Computed values

rev-vdW-DF2 predicts that a nanosheet of ordered GeS0.5Se0.5 (No. 11) (1 ML) has a mean NN distance of 2.467 Å, a thickness d from the bottommost to the topmost atom of 2.501 Å, a lattice parameter a of 3.838 Å and a unit-cell parameter b of 4.263 Å.

DFT-PBEsol predicts that the (001) surface of TaW2 (Fmmm) (20.4 Å film) has an electronic density of states near the Fermi level (within about 0.2 eV) of 0.561 states/eV per atom.

PET-OMat-S (machine-learned potential) predicts that GaIn2As3 (No. 1) has a cell volume per atom of 28 Å^3/atom.

DFT-PBEsol predicts that LaMg3 (No. 225) has a cell volume per atom of 26 Å^3/atom. In experiments on it, the volume is 26.16 Å³/atom (diffraction).

DFT-r2SCAN gives N substituting for C (next to 4 Si) in GeSi3C3Sn (P3m1) (16.7% N) an electronic density of states near the Fermi level (within about 0.4 eV) of 0.147 states/eV per atom.

DFT (LDA) gives the yttrium oxyselenide (11-20) surface (No. 164) (7.7 Å thick film) an IP of 4.6 eV.

DFT-PBEsol gives the ordered Sc0.5Ga0.5N (11-20) surface (No. 156) (6.8 Å thick film) an IP of 4.5 eV.

DFT-PBE predicts that Al2Sc2GaYN6 (No. 5) has a density of 4.891 g cm⁻³, a mean NN distance of 2.099 Å, a lattice parameter a of 5.388 Å, a unit-cell parameter b of 9.556 Å, a unit-cell edge length c of 5.381 Å and a lattice parameter β (conventional cell) of 108.7 degrees.

DFT-PBE gives a (111)-oriented film of Ir3Zr (thickness ≈ 9 Å, Ru substituted for the outermost Ir) a work function of 4.4 eV.

DFT-r2SCAN gives Ge on the Al site (site 2 of 2) in ordered Ga0.5Al0.5N (No. 156) (substituted fraction x = 1/8) a lattice parameter a of 3.160 Å, a unit-cell edge length c of 10.24 Å, an average distance from the impurity site to the 4 nearest atoms of 1.962 Å and a change in cell volume per atom of 1.662 %.

HSE06@PBE gives the rutile-type silica (110) surface (9.0 Å thick film) an IP of 9.1 eV. When SiO2 (amorphous) is measured, the ionisation energy is 9.4 eV.

PBE+D3 predicts that the ordered Ga1.5Al0.5S3 (010) surface (No. 8) (5.5 Å thick film) (remark: doubtful: the cells may differ in a second way, such as a distortion that only some of them made, so their differences needn't come from the stated change) has a calculated minimum direct band gap of 1.314 eV.

DFT-PBEsol predicts that Al9Ta2W (No. 69) has a cell volume per atom of 15 Å^3/atom.

DFT-PBE predicts that Si3GeN4O2 (P1) has an elastic Debye temperature θ_D of 722.1 K.

DFT-PBEsol gives ZrCo2Si2 (No. 139) an electronic density of states near the Fermi level (within about 0.2 eV) of 0.498 states/eV per atom.

DFT (LDA) predicts that the silicon (110) surface (d_slab = 3.8 Å, hydrogen termination) has a γ (relative to bulk and molecular H2) of 0.032 J m⁻².

DFT-PBE gives FeTeSe (No. 31) a bulk modulus of 106 GPa.

PET-OMat-S (machine-learned potential) predicts that the AlGaCu (110) surface (No. 216) (8.1 Å thick film) has a surface energy of 1.1 J m⁻².

DFT-PBEsol gives a neutral Ga antisite on the Al site in AlGa2N3 (No. 36) (simulation box of 24 atoms) a mean outward relaxation of the nearest neighbours around the defect of 0.042 Å and a displacement d_max of the most displaced host atom of 0.047 Å.

DFT-r2SCAN gives the Al2GaIn2P5 (11-20) surface (No. 160) (8.0 Å thick film) a surface energy of 0.8 J m⁻².

PW91 predicts that the (010) surface of W2GeSi3 (Amm2) (6.9 Å film) (remark: doubtful: it includes the strain energy of another functional's geometry) has a surface energy of 2.0 J m⁻².

Stillinger-Weber (force field) gives HgCdSTe (No. 156) a cell volume per atom of 29 Å^3/atom.

DFT-PBE gives the NiZrSi2 (010) surface (No. 31) (11.4 Å thick film) a surface energy of 2.0 J m⁻².

rev-vdW-DF2 gives a nanosheet of GaInSeTe (No. 8) (1 ML) a mean NN distance of 2.605 Å, a thickness d from the bottommost to the topmost atom of 3.510 Å, a lattice parameter a of 4.035 Å and a unit-cell parameter b of 10.69 Å.